DFT results

Formula & Space group & Functional & Result & experiment \\
\hline
VCr2Te3(11-20) slab & #193 & r2SCAN+rVV10 & E_surf 0.75 J/m^2 & - \\
YCo(BO3)2 & C2 & r2SCAN+U & cell volume per atom 10.6 Å3/atom & - \\
InCuBi2O6 & #12 & r2SCAN+rVV10 & largest atomic magnetic moment 0.95 μ_B; magnetic polarization J 0.00 T; E(lowest non-FM order) − E(FM) -128 meV per magnetic atom & - \\
FeNb2 & #63 & r2SCAN & formation energy 0.08 eV atom⁻¹ & - \\
CoAgCaF6 & #7 & r2SCAN+U & density 4.58 g/cm^3; decomposition energy (negative if stable) 18 meV/atom & - \\
NaSnTe & P-3m1 & optB86b-vdW & magnetization M 0.00 μ_B/atom & - \\
Y3SiH4 & #123 & r2SCAN & cell volume per atom 14.2 Å3/atom & - \\
V2TiS7 & #11 & r2SCAN+rVV10 & formation energy -1.07 eV atom⁻¹ & - \\
In2Pd5Ni & #129 & r2SCAN & cell volume per atom 15.4 Å3/atom & - \\
LuB3O6 & #29 & r2SCAN & magnetization M 0.00 μ_B/atom & - \\
Zn3O2Te & P1 & r2SCAN+rVV10 & magnetization M 0.00 μ_B/atom & - \\
antimonselite (diantimony triselenide) & - & r2SCAN+rVV10 & incompressibility 27 GPa & bulk modulus 30 GPa (powder, pressure-volume equation of state) \\
copper metastannate & #14 & r2SCAN+rVV10 & largest atomic magnetic moment 0.61 μ_B; magnetic polarization J 0.00 T; E(lowest non-FM order) − E(FM) -55 meV per magnetic atom & - \\
B8 manganous oxide & - & r2SCAN+rVV10 & formation energy -1.83 eV atom⁻¹ & MnO (cubic, Fm-3m): formation enthalpy -385 kJ/mol, or -2 eV/atom (298 K) \\
Zn4NiY & #63 & r2SCAN & cell volume per atom 16.4 Å3/atom & - \\
ScFe2SrAsO3 & #107 & r2SCANh & calculated energy gap 1.80 eV & - \\